Simulation summary

TiZnB2O6 [C2/c]
functional: r²SCAN
volume: 9 Å³ per atom

RbFeSe2O8 [C2/m]
functional: r²SCAN
volume: 17 Å³ per atom

Co2Rb3O5 [Cm]
functional: r2SCAN+U
volume: 18 Å³ per atom

TaLiTeO6 [R3]
functional: r²SCAN
volume: 11 Å³ per atom

BiYBa2O6 [R-3]
functional: r²SCAN
volume: 16 Å³ per atom
measured: BiYBa2O6 (Fm-3m): volume 15.73 Å³/atom (diffraction)

CuYbGe [P6_3/mmc]
functional: r²SCAN
volume: 19 Å³ per atom
measured: CuYbGe (P63mc): volume 18.04 Å³/atom (diffraction)

MoFeBr6 [Cc]
functional: r2SCAN+rVV10
volume: 28 Å³ per atom

TaOF3 [Cmcm]
functional: GGA-PBE
volume: 16 Å³ per atom